Calculated properties

We ran PBE on monoclinic Ta4WTi2C7 in Cm (ε_biax = -0.8% in the (001) plane) (remark: doubtful: the average over energy may be far from the value at the Fermi level itself, and can even change the other way) and found that its N(E) within ~0.4 eV of EF is 0.322 states/eV per atom.
We ran PBEsol on tetragonal molybdenum monoboride (uniaxially strained by +2% along [110]) and found that its average strain perpendicular to the loading direction is -0.402 %.
When C15 NaPt2 in Fd-3m is calculated with AM05, the longitudinal wave velocity of the polycrystalline aggregate is 4.306 km/s, the transverse acoustic velocity vT in polycrystalline form is 2.433 km/s and the Debye temperature from elastic constants is 311.1 K.
We ran r²SCAN on tetragonal CsRbPb2Cl6 in P4/mmm (remark: doubtful: it includes the strain energy of another functional's geometry) and found that its heat of formation is -1.74 eV per atom.
We ran PET-OMAD-S+D3(BJ) (machine-learned potential) on tetragonal BaHI (barium hydride iodide) in P4/nmm and found that its volume per atom is 26.0 Å³/atom. Experiment gives BaHI (P4/nmm) a volume of 30.56 Å³/atom (diffraction).
When orthorhombic Na2SeO4 (sodium selenate) in Fddd is calculated with PBE0@PBE, the computed bandgap energy is 6.02 eV.
We ran PBEsol on B2 AlRu in Pm-3m and found that its theoretical density is 8.031 g/cc, its mean nearest-neighbour (NN) spacing is 2.581 Å, its a-axis lattice constant is 2.980 Å and its average of the 8 shortest interatomic distances from the Al site is 2.581 Å. In the lab, it shows a density of 7.87 g/cm³ (CsCl type (B2), theoretical density) and a = 2.992 Å (diffraction).
We ran PET-OMAD-S (machine-learned potential) on rhombohedral Mg2AsBr in R-3m (ε_biax = -1% in the (10-10) plane) and found that its E(ε) − E(0) is 1.158 meV per atom and its mean in-plane stress (negative in compression) is -0.810 GPa.
We ran PBEsol+D3(BJ) on rhombohedral LiAsF6 (lithium hexafluoroarsenate) in R-3 ([11-20]–[1-100] shear strain: +3.38%) and found that its E(ε) − E(0) is 0.961 meV per atom and its shearing stress is 0.795 GPa.
When tetragonal NbO2 (niobium dioxide) in I4_1/amd (ε_biax = -1.5% in the (110) plane) is calculated with SCAN, the N(E) within ~0.2 eV of EF is 0.229 states/eV per atom.
We ran PET-MAD-S 1.6 (machine-learned potential) on trigonal InGaNAs in P3m1 and found that its Hill shear modulus is 21.25 GPa, its modulus of elasticity (Hill average) is 58.45 GPa, its C11 is 84.28 GPa, its C12 is 60.80 GPa, its C13 is 71.48 GPa and its C33 is 179.6 GPa.
We ran MACE-MPA-0 (machine-learned potential) on rhombohedral BaTiS3 (barium titanium sulfide) in R3m and found that its bulk modulus K is 55 GPa. Measurements on BaTiS3 (P63/mmc) find a bulk modulus of 55.4 GPa (powder, synchrotron XRD in a diamond anvil cell).
We ran HSE06 on a two-dimensional crystal of CdBr2 (cadmium bromide) and found that its valence band maximum below the vacuum level is 8.01 eV.
When rhombohedral ScAuH2F2 in R3m (pressurized to 1.5 GPa) is calculated with MACE-MPA-0+D3(BJ) (machine-learned potential), the volume per atom is 12.5 Å³/atom.
When monoclinic ordered Hf0.5Ti0.5O2 in Pc is calculated with PBE, the heat of formation is -3.33 eV per atom. Experimentally, HfTiO4 (orthorhombic alpha-PbO2 type, disordered, Pbcn) has a formation enthalpy of -2034 kJ/mol (powder, 298 K, oxide-melt solution calorimetry with tabulated oxide enthalpies).
When trigonal NbMoS2Se2 in P3m1 (ε_biax = -1.6% in the (0001) plane) is calculated with PBE+D3(BJ), the a-axis lattice constant is 3.234 Å, the c-axis lattice parameter is 12.38 Å, the theoretical density is 6.087 g/cc, the mean nearest-neighbour (NN) spacing is 2.465 Å, the smallest first-neighbour distance of selenium is 2.529 Å and the longest Se–neighbour distance in the first coordination sphere is 2.575 Å.